rhombohedral Sc3Ga3WO12 (space group R3, rhombohedral) (in the In3Ga3WO12 lattice) was studied in DFT-HSE06, where its calculated lowest direct bandgap equals 4.694 eV. Within rev-vdW-DF2, monoclinic Ge4SSe2Te (space group Pm, monoclinic) is found to have a calculated lowest direct bandgap of 0.745 eV. cubic rubidium lead tribromide (space group Pm-3m, cubic) was studied in DFT (LDA), where its calculated lowest direct bandgap equals 1.334 eV. Within HSE06@PBE, rhombohedral GaAlSb2 (space group R3m, rhombohedral) (ε_biax = -3% in the (0001) plane) is found to have a calculated lowest direct bandgap of 1.411 eV. tetragonal RbNaPb2Cl6 (space group P4/mmm, tetragonal) was studied in DFT-HSE06, where its calculated lowest direct bandgap equals 2.357 eV. trigonal CdZnO2 (space group P3m1, trigonal) was studied in DFT-HSE06, where its calculated lowest direct bandgap equals 1.503 eV. Within DFT-HSE06, orthorhombic ZnHgSSe (space group Pmm2, orthorhombic) (ε_biax = +1.5% in the (001) plane) is found to have a calculated lowest direct bandgap of 1.097 eV. trigonal Al4Se3S (space group P3m1, trigonal) (+3% (0001) biaxial strain, out-of-plane dimension fixed) was studied in r2SCAN+D3(BJ), where its calculated lowest direct bandgap equals 2.205 eV. Within DFT-PBE, triclinic Al5GaAs4Sb2 (space group P1, triclinic) (ε_biax = -1% in the (100) plane) is found to have a calculated lowest direct bandgap of 0.857 eV. Within vdW-DF2, monoclinic GeSi2N4 (space group Pm, monoclinic) (ε_biax = -0.5% in the (100) plane) is found to have a calculated lowest direct bandgap of 3.901 eV. 14H-SiC (space group P3m1) (+0.8% biaxial strain in the (0001) plane) was studied in PBE0@PBE, where its calculated lowest direct bandgap equals 4.592 eV. In the lab, unstrained SiC (cubic, F-43m) shows a smallest direct gap of 6.0 eV (300 K). GeSiO4 (space group Cmmm) (+1.6% uniaxial strain along [100]) was studied in HSE06@PBE, where its calculated lowest direct bandgap equals 4.953 eV. Within DFT (LDA), orthorhombic SnSi2O6 (space group C222, orthorhombic) (ε_biax = +0.8% in the (001) plane) is found to have a calculated lowest direct bandgap of 3.163 eV. Within PBE+D3, MgCdZn2O4 (space group Pm) is found to have a calculated lowest direct bandgap of 0.754 eV. Within HSE06@PBE, orthorhombic ZnGeN2 (space group Pna21) is found to have a calculated lowest direct bandgap of 2.990 eV. Measurements on ZnGeN2 (Pna21) find a band gap of 3.4 eV (beta-NaFeO2-type orthorhombic, powder, UV-vis diffuse reflectance). tetragonal LiAgSe (space group P4/nmm, tetragonal) (ε_biax = +1% in the (001) plane) was studied in PBE0, where its calculated lowest direct bandgap equals 2.522 eV.